Calculated properties

tetragonal Cs2NbSeCl5 (I4mm), (1 0 0)-oriented surface, 7.3 Å film by GGA-PBEsol -> theoretical E_gap 1.81 eV
orthorhombic BaPdZn2 (Cmcm), (0 0 1)-oriented surface, 3.8 Å film by HSE -> theoretical E_gap 0.00 eV
tetragonal BeCu2I4 (I-42m), (1 0 1)-oriented surface, 5.3 Å film by HISS+SOC -> theoretical E_gap 4.51 eV
tetragonal Zr4GaB (P4/mcc) by HSE -> theoretical E_gap 0.00 eV
trigonal BaMnPtO6 (P312), (11-20)-oriented surface, 5.1 Å film by HSE (remark: doubtful: the cells may be in different spin or electronic states, so their differences needn't come from the stated change) -> theoretical E_gap 1.87 eV
Rb2NaRhBr6 (P-3m1), (11-20) surface, 11.0 Å film by vdW-DF-cx -> theoretical E_gap 1.28 eV
trigonal Ni2InGa2 (P-3m1), (0001)-oriented surface, 9.7 Å film by mBEEF -> theoretical E_gap 0.00 eV
monoclinic ordered Ag2HgSi0.5Ge0.5S3Te (Pm) by GGA-PBEsol -> theoretical E_gap 0.00 eV
orthorhombic HfNAt (Pmmn), 2D sheet, 1 layer by sX-LDA -> theoretical E_gap 1.60 eV
tetragonal TaNb2Mn3 (P4/mmm), (1 1 0)-oriented surface, 8.6 Å film by AM05 -> theoretical E_gap 0.00 eV
monoclinic VCr4Mo2 (C2/m) by r²SCAN -> theoretical E_gap 0.00 eV
CaF2 (Fm-3m), (311) surface, 16.3 Å film by HISS -> theoretical E_gap 8.58 eV; vs observed: bulk CaF2 (Fm-3m): band gap = 11.8 eV
orthorhombic Sc2Pt4AlSi (Amm2), (0 1 0)-oriented surface, 7.1 Å film by GGA-PBEsol -> theoretical E_gap 0.00 eV
tetragonal Cs2RuF2Br4 (I4/mmm) by HSE -> theoretical E_gap 2.38 eV
monoclinic ordered MgAl0.5In1.5Te4 (C2) by sX-LDA -> theoretical E_gap 1.07 eV
rhombohedral ordered Ba0.5Ca0.5F (R-3m), (10-10)-oriented surface, 3.8 Å film by HSE -> theoretical E_gap 0.00 eV
2H-tungsten diselenide by DD-PBE0 -> theoretical E_gap 1.34 eV; vs observed: band gap = 1.2 eV (2H)
Ta2Nb5 (I4/mmm) by HSE -> theoretical E_gap 0.00 eV
rhombohedral CoPt4 (R-3m), (10-11)-oriented surface, 4.7 Å film by r²SCAN -> theoretical E_gap 0.00 eV
tetragonal Ba4MgIn (P4/mmm) by r²SCAN -> theoretical E_gap 0.00 eV
Ru2Rh2NiAl5, (110)-cut slab, about 8 Å thick, with Cu for the outermost Ru by HSE -> theoretical E_gap 0.00 eV
ZrMnGe2 (P4/nmm) by HSE -> theoretical E_gap 0.00 eV
rhombohedral SrMgNiGa (R3m), (11-20)-oriented surface, 8.5 Å film by HSE12s -> theoretical E_gap 0.00 eV
trigonal CaSn2Te3 (P-3m1), (10-10)-oriented surface, 15.4 Å film by HSE -> theoretical E_gap 1.14 eV